First-principles data

crystal & symmetry & system & theory & result & lab value \\
\hline
Cs2AgBi & Cmcm & - & HSEsol & computed smallest direct gap 1.38 eV; volumetric mass density 5.69 g/cm^3; E_compound − E_competing phases -21 meV/atom & - \\
NaBaAs & P-62m & - & DFT (PBE) & volumetric mass density 4.24 g/cm^3; E_compound − E_competing phases -79 meV/atom; cohesive energy per atom 2.86 eV atom⁻¹ & - \\
ZnMnFeF6 & C2/m & - & DFT (PBE) & net magnetic moment μ 0.6 Bohr magnetons per atom & - \\
SrPbVI6 & R3 & - & DFT (PBE) & volumetric mass density 4.40 g/cm^3; E_compound − E_competing phases 23 meV/atom; cohesive energy per atom 2.92 eV atom⁻¹ & - \\
POCl3 & P2_1/c & - & r2SCAN+D4 & atomic volume 25 Å3/atom & - \\
cubic perovskite CsCdBr3 & Pm-3m & start: HSE06 & G0W0@HSE06 & minimum direct energy gap Eg from HSE06-based G₀W₀ 3.77 eV; Eg^dir − Eg (HSE06+G0W0) 0.66 eV & CsCdBr3 (P63/mmc): optical gap 4.1 eV (experimental value quoted from earlier work) \\
AgHgSbSeS2 & Cmc2_1 & - & r2SCAN+rVV10 & formation energy -0.2 eV atom⁻¹ & - \\
NaOsF6 & Fm-3m & - & DFT (r2SCAN) & net magnetic moment μ 0.0 Bohr magnetons per atom & - \\